[HSE06+D3(BJ)] W2VS5Te [P3m1, trigonal]: computed band gap = 0.00 eV
[rev-vdW-DF2] europium oxybromide [P4/nmm, tetragonal], +2.4% uniaxial strain parallel to [001]: length of lattice vector a = 3.920 Å, c-axis lattice parameter = 8.032 Å, density = 6.670 g cm⁻³, mean nearest-neighbor separation = 2.595 Å, shortest Eu nearest-neighbour distance = 2.298 Å, distance from europium to the furthest atom in its first coordination sphere = 2.298 Å; vs experiment: unstrained EuOBr (P4/nmm): a = 3.908, c = 7.973 Å, density = 6.67 g/cm³
[PBEsol] FrMnSb [P4/nmm, tetragonal] (remark: without LO-TO splitting): highest-frequency Γ mode without LO–TO splitting = 192 cm^-1
[MGGAC] WMo3Se8 [P-6m2, hexagonal], -3% equibiaxial strain in (0001), other strain components zero: CBM effective mass = 0.48 mₑ
[PBEsol] Ba3Sc2HfO9 [P-3m1, trigonal], +0.5% isotropic strain within the (0001) plane: cell volume per atom = 14.4 Å^3/atom
[r²SCAN] PbMnC2O6 [R-3m, rhombohedral] (remark: doubtful): mh* (harmonic average over directions) = 1.665 mₑ
[r2SCAN+D3(BJ)] C28H20N2O4 [C2/c]: cell volume per atom = 9.3 Å^3/atom; vs experiment: volume = 9.51 Å³/atom (123 K, diffraction)
[PET-OMAD-S+D3(BJ) (machine-learned potential)] K2Li2HfSe4 [C2/m, monoclinic]: cell volume per atom = 22.1 Å^3/atom